Computed values

formula	space group	case	theory	remark	result	experiment
Co3 V1	Pm-3m	platinum atom occupying a cobalt lattice site, 1 in 24	r2SCAN meta-GGA	-	cell parameter a 3.496 Å; mean distance between the dopant and its 12 nearest neighbours 2.529 Å; relative change in volume per atom 1.786 %	-
ordered TiPtGe0.6Si0.4	R3m	-	r2SCAN meta-GGA	-	cell parameter a 4.181 Å; length of lattice vector c 51.26 Å	-
Al1 Ga1 S2 Se1	Cm	-	HSE06 hybrid DFT	-	cell parameter a 12.69 Å; lattice constant b 3.698 Å; length of lattice vector c 5.431 Å; mass per unit volume 3.452 g/cm3; mean nearest-neighbour (NN) spacing 2.305 Å; average nearest-neighbor distance around Se (CN = 2) 2.316 Å	-
Co3 La3 Sb1	P63/m	lead atom occupying an antimony lattice site, 1 in 4	r2SCAN meta-GGA	doubtful: the cells may differ in a second way, such as a distortion that only some of them made, so their differences needn't come from the stated change	cell parameter a 9.679 Å; length of lattice vector c 4.317 Å	-
F7 K2 Mn2 Rb1	I4/mmm	aluminum atom occupying a manganese lattice site, 1 in 4	r2SCAN meta-GGA	not the ground state	cell parameter a 4.209 Å; length of lattice vector c 21.37 Å; mean distance between the dopant and its 6 nearest neighbours 1.824 Å; relative change in volume per atom -0.857 %	-
Ge5 Se3 Sn1 Te3	Cm	bismuth atom occupying a selenium lattice site (next to 6 Ge), 1 in 9	r2SCAN meta-GGA	-	cell parameter a 14.97 Å; lattice constant b 4.112 Å; length of lattice vector c 12.15 Å; mean distance between the dopant and its 6 nearest neighbours 3.008 Å; relative change in volume per atom 0.497 %	-
Hf1 Pd1 Si1	Pnma	-	r2SCAN meta-GGA	-	cell parameter a 6.576 Å; lattice constant b 3.865 Å; length of lattice vector c 7.565 Å	a = 6.57, b = 3.874, c = 7.565 Å (diffraction, on the paper's own axes)
B1 Mg2	P-3m1	aluminum atom occupying a boron lattice site, 1 in 18	r2SCAN meta-GGA	-	cell parameter a 3.193 Å; length of lattice vector c 11.08 Å; mean distance between the dopant and its 3 nearest neighbours 2.038 Å; relative change in volume per atom 3.129 %	-
B20 PtAl	-	nickel atom occupying a platinum lattice site, 1 in 32	r2SCAN meta-GGA	-	cell parameter a 4.871 Å; mean distance between the dopant and its 7 nearest neighbours 2.571 Å; relative change in volume per atom -0.455 %	-
As1 Ca1 O1 Sc1	Pmma	sulfur atom occupying an oxygen lattice site, 1 in 8	r2SCAN meta-GGA	-	cell parameter a 6.147 Å; lattice constant b 4.121 Å; length of lattice vector c 6.685 Å; mean distance between the dopant and its 4 nearest neighbours 2.514 Å; relative change in volume per atom 2.622 %	-
Al1 Hf1 Ni1 Pd1	P63mc	-	r2SCAN meta-GGA	-	cell parameter a 4.160 Å; length of lattice vector c 8.298 Å; mass per unit volume 9.896 g/cm3; mean nearest-neighbour (NN) spacing 2.562 Å; minimum distance between any two atoms 2.472 Å	-
Cu1 Ni3	C2/m	-	DFT (PBEsol)	-	cell parameter a 8.173 Å; lattice constant b 2.461 Å; length of lattice vector c 4.274 Å; mass per unit volume 9.401 g/cm3; mean nearest-neighbour (NN) spacing 2.448 Å; angle between the a and c axes of the conventional cell 100.1 degrees	-
Cu3Au-type MnNi3	-	-	DFT (PBEsol)	-	cell parameter a 3.504 Å; mass per unit volume 8.916 g/cm3; mean nearest-neighbour (NN) spacing 2.478 Å; minimum distance between any two atoms 2.478 Å	a = 3.59 Å (L1_2)
Fe3 O4	I41/amd	phosphorus atom occupying an oxygen lattice site, 1 in 16	r2SCAN meta-GGA	-	cell parameter a 5.996 Å; length of lattice vector c 8.394 Å; mean distance between the dopant and its 4 nearest neighbours 2.198 Å; relative change in volume per atom -0.021 %	-
Pd2Au6Al	C2/m	-	r2SCAN meta-GGA	-	cell parameter a 14.32 Å; lattice constant b 2.935 Å; length of lattice vector c 7.184 Å; mass per unit volume 15.87 g/cm3; mean nearest-neighbour (NN) spacing 2.694 Å; angle between the a and c axes of the conventional cell 99.82 degrees	-
Ge	P43212	substitutional tantalum impurity (site 2 of 2), 2.08% Ta	r2SCAN meta-GGA	-	cell parameter a 5.966 Å; length of lattice vector c 7.044 Å; mean distance between the dopant and its 4 nearest neighbours 2.583 Å; relative change in volume per atom -0.211 %	-